Computed values

AuSc₂Mg (P4/mmm, no. 123) by N12 → density of states within about 0.4 eV of the Fermi level 0.933 states/eV per atom
Sn₂RhHf₆ (P-62m, no. 189), neutral vacancy on the Sn sublattice, 27-atom cell, from the pure elements by GGA-PBEsol → defect formation energy 3.6 eV
wolframite-type NiMoO4 (P2/c), Cd substituting for Ni, 1 in 4 by HSE (remark: not the ground state) → calculated widest gap near the Fermi level 3.446 eV, calculated gap between filled and empty levels 3.446 eV, net spin moment of the cell 6 μB, largest spin moment on one atom 1.760 μB [lab value: undoped NiMoO4 (P2/c): band gap = 1.7 eV (polycrystal, 295 K, optical reflectance edge)]
Ta₂TiGe₂ (P4/mbm, no. 127) by r²SCAN+SOC (remark: doubtful: it includes the strain energy of another functional's geometry) → energy of formation -0.5 eV per atom
ZnCu₂Au (Pmmm, no. 47), Ga-on-Cu substitution, 1 in 16 by r²SCAN → density of states within about 0.4 eV of the Fermi level 0.272 states/eV per atom
CuLuSi (P6₃/mmc, no. 194), (11-20) surface, 8.1 Å film by r²SCAN → mean distance to the nearest neighbour 2.482 Å, distance between the film's outermost nuclei 6.162 Å, shortest distance between two atoms 2.300 Å
Co₈Ir (I4/mmm, no. 139), (001) surface, 3.5 Å film by HSEsol → work function 4.5 eV
Sn2Te5 (C2/m), (010) surface, 4.3 Å film by r²SCAN → ionization potential 5.1 eV
KH₂N (P2₁2₁2, no. 18), Rb-on-K substitution, 1 in 16 by M06 → calculated widest gap near the Fermi level 4.290 eV, calculated gap between filled and empty levels 4.290 eV
Sn₂AgAu (P2₁/m, no. 11) by PET-OMat-S (machine-learned potential) → bulk modulus 65 GPa
Al3PSb2 (Pm), neutral O interstitial, 48-atom cell, from the pure elements by MACE-MPA-0 (machine-learned potential) → defect formation energy -2.6 eV
MnTa₃ (Pm-3n, no. 223), neutral vacancy on the Mn sublattice, 32-atom cell by r²SCAN → mean outward shift of the defect site's first shell of neighbours 0.060 Å, largest shift of a host atom 0.068 Å